Simulation summary

## C1 Ge7 in P-43m
PBE results
calculated density: 5.234 g/cm³
avg. NN distance rNN: 2.258 Å
cell parameter a: 5.486 Å
C–neighbour distance averaged over the 4 closest atoms: 2.133 Å
Ge–neighbour distance averaged over the 4 closest atoms: 2.419 Å

## TiSnO4 in Cmmm, (010) surface, 6.7 Å film
LDA results
calculated band gap Eg: 2.44 eV

## Al5P3As2 in Imm2, (100) surface, 7.9 Å film
r2SCAN results
valence band maximum below the vacuum level: 5.87 eV

## K8 O12 Si1 Sn3 in Pm
r2SCAN results
average electron effective mass: 0.46 m_e

## Zn2SeTe in R3m, In substituting for Zn (next to 1 Se and 3 Te), 1 in 14
r2SCAN results
substitution energy: 1.64 eV

## rock-salt CeS(110), 7.9 Å thick film
WC results
calculated band gap Eg: 0.00 eV
measured: bulk CeS (cubic, Fm-3m): band gap 0 eV (metallic, no gap)

## Ni3Te2 in P21/m, (010) surface, 7.5 Å film
PBEsol results
avg. NN distance rNN: 2.426 Å
distance between the top and bottom atomic planes of the slab: 6.070 Å
shortest interatomic distance: 2.393 Å

## C1 N4 Nb3 Ta2 in Cm
PBEsol results
N(E) within ~0.4 eV of EF: 0.298 states/eV per atom

## Al4 Ni1 Rh1 Ru2 in R-3m, neutral antisite aluminum on the ruthenium sublattice, 32-atom supercell, referenced to the pure elements
PET-OMat-S (machine-learned potential) results
formation enthalpy: 1.63 eV

## Ga1 O3 Y1 in R32
PBEsol results
ΔEf: -2.65 eV/atom

## Ge3 N8 Si3 in Imm2, bismuth-on-germanium substitution (4-fold site), 1 out of 6
r2SCAN results
cell parameter a: 5.706 Å
b-axis length: 5.777 Å
c-axis length: 8.150 Å
doped-site bond distance d_avg, averaged over the 4 nearest neighbours: 2.107 Å
volume change per atom: 5.742 %

## Al1 As1 Ga2 Sb2 in Cm
PBE results
ΔEf: -0.20 eV/atom

## VWCo2Si2 in Pmc21
r2SCAN results
N(E) within ~0.4 eV of EF: 0.603 states/eV per atom

## In2AlAsSb2 in P3m1, (11-20) surface, 4.5 Å film
PBE results
electron affinity (EA): 3.74 eV

## Al4 Co2 Ni1 Pt1(110) in P4/mmm, 4.0 Å thick film
PBEsol results
surface energy per unit area: 2.13 J m⁻²

## As1 O5 V1 in Pmn21, 2D slab, 2 layers thick
MACE-MPA-0+D3(BJ) (machine-learned potential) results
cleavage energy: 0.33 J m⁻²

## P1 Ta1(11-20) in P-6m2, 6.6 Å thick film
PBEsol results
work function Φ: 4.24 eV

## FeB4 in Pnnm, (010) surface, 7.9 Å film
PBE results
remark: doubtful: it includes the strain energy of another functional's geometry
surface energy per unit area: 3.53 J m⁻²

## K2RbTi3P3Br6 in P-62m
PBEsol results
mixing energy relative to RbTiPBr2 and KTiPBr2 in the P-6m2 structure: 0.308 meV/atom

## Pb2 S1 Se1(11-20) in P3m1, 6.3 Å thick film
HSE06 results
electron affinity (EA): 3.94 eV

## LiMg2Pt in Fm-3m, neutral Pt vacancy, 32-atom cell
PBE results
N(E) within ~0.4 eV of EF: 0.356 states/eV per atom

## Ge1 Ir2 Si1 in P21
PBE results
lowest Γ-point phonon frequency excluding acoustic modes (imaginary reported as negative): 91.36 cm-1

## Al1 N1 in P-6m2, 2D slab, 4 layers thick
PBE results
calculated smallest direct gap: 2.998 eV
measured: Al1 N1 (F-43m): smallest direct gap 5.93 eV (film, spectroscopic ellipsometry)

## Ag2 La1 Na1 Zn2(010) in Cm, 4.7 Å thick film
PBE results
N(E) within ~0.2 eV of EF: 0.632 states/eV per atom